Simulation summary

With PBEsol+D3(BJ), we obtain for the Al₂B₂As₃Sb (010) surface (Cm, No. 8) (film thickness 9.3 Å) a valence band maximum below the vacuum level of 4.8 eV.
With SCAN, we obtain for the (11-20) surface of anti-CdCl2-type Cs2O (R-3m) (6.2 Å film) a valence band maximum below the vacuum level of 2.3 eV.
Calculations on a sheet of In2SeS (P3m1) (1 layer) with PBEsol+D3(BJ) (remark: doubtful) yield a valence band maximum below the vacuum level of 6.4 eV.
With GGA-PBE, we obtain for the AgLiF₂ (110) surface (I4̄2d, No. 122) (film thickness 9.2 Å) a valence band maximum below the vacuum level of 6.2 eV.
Calculations on the α-CsSO₂F (010) surface (film thickness 6.3 Å) with GGA-PBEsol yield a valence band maximum below the vacuum level of 6.4 eV.
Calculations on the C₂Si (112̄0) surface (P3m1, No. 156) (film thickness 5.9 Å) with GGA-PBEsol yield a valence band maximum below the vacuum level of 5.1 eV.
Calculations on a sheet of PdPtSe2S2 (P-1) (2 layers) with DFT-LDA yield a valence band maximum below the vacuum level of 5.3 eV.
With PBE0@PBE, we obtain for Zr_{Hf}⁰ (next to 2 S and 4 Se) in a sheet of ZrHf₂S₃Se₃ (27-atom supercell) a valence band maximum below the vacuum level of 6.7 eV.
Calculations on the (11-20) surface of SrHfCO (R3m) (6.9 Å film) with PW91 yield a valence band maximum below the vacuum level of 2.8 eV.
Calculations on the (010) surface of SnGeSTe (Cm) (8.4 Å film) with GGA-PBE yield a valence band maximum below the vacuum level of 4.7 eV.
In experiments on GeS (orthorhombic layered, Pnma), the ionisation energy is 5.74 eV (XPS). With HSE06@PBE, we obtain for a sheet of orthorhombic GeS (Pnma) (1 layer) a valence band maximum below the vacuum level of 5.3 eV.
Calculations on the CaSrF₄ (101) surface (P4/mmm, No. 123) (film thickness 6.5 Å) with PBE+D3(BJ) yield a valence band maximum below the vacuum level of 7.8 eV.
Calculations on the (11-20) surface of MgCdZn2S4 (P3m1) (5.9 Å film) with GGA-PBE yield a valence band maximum below the vacuum level of 6.2 eV.
Calculations on the BAlAsSb (112̄0) surface (R3m, No. 160) (film thickness 7.8 Å) with HSE03 yield a valence band maximum below the vacuum level of 5.3 eV.
As measured, GaP (F-43m) has an ionisation energy of 6 eV (approximate). Calculations on the (10-10) surface of wurtzite GaP (P63mc) (16.8 Å film) with GGA-PBE yield a valence band maximum below the vacuum level of 5.2 eV.
Calculations on the ZnMg₂O₃ (001) surface (Immm, No. 71) (film thickness 18.1 Å) with HSE yield a valence band maximum below the vacuum level of 5.5 eV.